{"compound": "Cu₂Te₃Y", "space_group": "No. 12", "method": "HSE", "calculated band-gap energy (incl. SOC) [eV]": 0.00}
{"compound": "Ge₂O₂₇W₉", "space_group": "No. 8", "method": "r2SCAN+U", "net spin moment μS from a spin-orbit calculation [μB per formula unit]": 0.99}
{"compound": "Zn2(BO3)(OH)", "space_group": "P21", "method": "HSE", "calculated minimum direct energy gap [eV]": 5.17, "calculated band-gap energy (incl. SOC) [eV]": 4.98, "experiment": "band gap = 5.33 eV (powder, 295 K, diffuse reflectance)"}
{"compound": "SrCoIO6", "space_group": "P312", "method": "r2SCAN shifted to the HSE06 gap", "static refractive index n(0)": 1.92, "high-frequency relative permittivity": 3.67, "589 nm refractive index": 1.96, "birefringence Δn at long wavelengths": 0.138, "Δn at 589 nm": 0.158, "Vd": 32}
{"compound": "CH₃O₃", "space_group": "No. 14", "method": "r2SCAN+rVV10", "hole effective mass at 24° from [101] [m₀]": 1.5, "hole effective mass along the b axis [m₀]": 14, "hole effective mass at 12° from [101̄] [m₀]": 42}
{"compound": "AgBiCo₂F₈", "space_group": "No. 65", "method": "r2SCAN+U", "largest spin magnetic moment in an atom-centered sphere [μ_B]": 2.63}
{"compound": "Fe3Te4", "space_group": "R-3", "method": "r²SCAN", "density of states at the Fermi level [per eV per atom]": 0.42}
{"compound": "Y3RhSn3", "space_group": "C2/m", "method": "r²SCAN", "G-modulus [GPa]": 39.2, "elastic modulus [GPa]": 101, "lateral contraction ratio ν": 0.29, "calculated density [g/cm³]": 6.88, "bulk modulus B [GPa]": 82.2, "universal elastic anisotropy (AU)": 0.33}
{"compound": "BPPd₆", "space_group": "No. 148", "method": "r²SCAN", "average volume per atom [Å³/atom]": 14}
{"compound": "Cr₃GeW₂", "space_group": "No. 166", "method": "r²SCAN", "net magnetic moment μ [μ_B/atom]": 0.0}
{"compound": "NbO₁₂P₃Ta", "space_group": "No. 161", "method": "r²SCAN", "cohesive energy including spin-orbit coupling [eV/atom]": 6.06}
{"compound": "FePd2Pt5", "space_group": "I4/mmm", "method": "r²SCAN", "G-modulus [GPa]": 77.2, "elastic modulus [GPa]": 208, "lateral contraction ratio ν": 0.35, "calculated density [g/cm³]": 17.3, "bulk modulus B [GPa]": 232, "universal elastic anisotropy (AU)": 0.95}
{"compound": "Ca3YRh8", "space_group": "R3m", "method": "r²SCAN", "average volume per atom [Å³/atom]": 18}
{"compound": "AgGdPbS₃", "space_group": "No. 12", "method": "r²SCAN", "E(VB) − E(VB−1) in the spin channel of the valence-band maximum [eV]": 0.19}
{"compound": "BaAl(BO₃)F₂ (BABF)", "space_group": "No. 176", "method": "GW (G0W0 from r2SCAN)", "calculated minimum direct energy gap [eV]": 10.16, "renormalisation factor Z at the valence-band maximum": 0.81, "Z(CBM)": 0.87, "calculated band-gap energy (incl. SOC) [eV]": 9.94, "calculated minimum vertical band gap in the presence of SOC [eV]": 10.14, "experiment": "BaAl(BO3)F2 (P-62c): optical gap = 7.52 eV (UV absorption edge)"}
{"compound": "BaPa2Se5", "space_group": "I4/mcm", "method": "r2SCAN+rVV10", "main component Vzz of the EFG tensor at Ba [×10²¹ V/m²]": 0.12, "EFG asymmetry (Ba)": 0.00, "Ba NQCC (absolute value) [MHz]": 0.711, "highest-frequency Ba NQR line [MHz]": 0.355}